DFT results

CaSc2CuC4 (space group Immm)
functional: PBE
D$_{calc}$: 3.97 g/cm3
E$_{hull}$ (compound itself excluded from the hull): 154 meV per atom
cohesive energy: 5.77 eV atom⁻¹
electronic density of states at the Fermi level N(E$_F$): 0.41 per eV per atom

RbNaF$_2$ (space group P4/nmm)
functional: HSE06
calculated direct band gap: 7.91 eV

Li$_2$NiO$_3$ (space group C2/m)
functional: r2SCAN+U
harmonic volumetric heat capacity at 298 K (r2SCAN+U): 3.68 MJ/(m³·K)

PbTe (space group P63/mmc)
functional: r2SCAN+rVV10
calculated VBM–CBM gap: 0.33 eV
experiment: PbTe (Fm-3m): band gap = 0.32 eV (298 K)

GdRh3B2 (space group P6/mmm)
functional: r2SCAN
maximum on-site magnetic moment: 7.18 μ_B
volume magnetization μ$_{0M}$: 1.08 T
unsigned degree of spin polarisation at E$_F$: 8 %
FM stabilisation energy against the most favourable competing order: 15 meV per magnetic atom
experiment: saturation moment per atom = 1.283 μB

BaSeO$_4$ (space group I4$_1$/a)
functional: PBEsol
mean linear thermal expansion coefficient at 300 K (full QHA, PBEsol): 14.7 ppm/K
absolute ratio of negative- to positive-Grüneisen mode contributions to thermal expansion at 300 K (PBEsol): 2 %

PtTeSe (space group P$\bar{3}$m1)
functional: r2SCAN+D4
D$_{calc}$: 9.52 g/cm3
E$_{hull}$ (compound itself excluded from the hull): 34 meV per atom
electronic density of states at the Fermi level N(E$_F$): 0.32 per eV per atom

CrRuP4 (space group P2/m)
functional: r2SCAN
D$_{calc}$: 5.19 g/cm3
E$_{hull}$ (compound itself excluded from the hull): 69 meV per atom
cohesive energy: 4.41 eV atom⁻¹

shandite-type Rh$_3$Pb$_2$S$_2$
functional: r2SCAN, from the Fermi surface
mean plasma energy ħω_p: 2.74 eV

HgI2 (space group Pnma)
functional: HSE06+D3
heat of formation: -0.34 eV atom⁻¹
experiment: HgI2 (red α, tetragonal, P42/nmc): formation enthalpy = -105.4 kJ/mol

LiRhSeS (space group P3m1)
functional: PBE
D$_{calc}$: 5.34 g/cm3
E$_{hull}$ (compound itself excluded from the hull): 19 meV per atom
cohesive energy: 4.02 eV atom⁻¹

SnP2S6 (space group R3)
functional: r2SCAN+rVV10
heat of formation: -0.37 eV atom⁻¹